Benchmark for PtC4O2N2H10Cl2 (P-1)

### Volume
| source | value | notes |
|---|---|---|
| lab | 10.93 Å³/atom | 100 K, diffraction |
| r2SCAN+rVV10 | 10.34 Å³/atom | calculated |